Simulation summary

| Compound | Space group | System | Theory | Result | lab value |
|---|---|---|---|---|---|
| orthorhombic Bi2GeO5 | Cmc21 | - | r²SCAN | atomic volume 14.7 Å³ per atom | volume 14.46 Å³/atom (diffraction) |
| Pb10Hf3Sn7O30 | R3 | - | r2SCAN+rVV10 | shear modulus 68 GPa; Young's modulus 176 GPa | - |
| trigonal SnLi2F6 | P-31m | - | r²SCAN | magnetization M 0.00 μ_B/atom | - |
| monoclinic ZrHfO | P21/c | (100)-oriented surface | r²SCAN | surface energy per unit area 1.86 J/m^2 | - |
| monoclinic Nb2LaBaO3N3 | Pc | - | r2SCAN with the gap of HSE06, with independent particles | maximum refractive index over all polarization directions at a wavelength of 633 nm 2.84 | - |
| rhombohedral OsSn3NaF3 | R3m | - | r²SCAN | calculated bandgap energy 1.91 eV | - |
| tetragonal AuSrBaSb | P4/nmm | - | r2SCANh | atomic volume 32.9 Å³ per atom | - |
| monoclinic BiB3O6 | P21 | - | r2SCAN with the gap of HSE06, with independent particles | largest principal static electronic refractive index n(0) 2.00; single-oscillator energy E0 9.9 eV | - |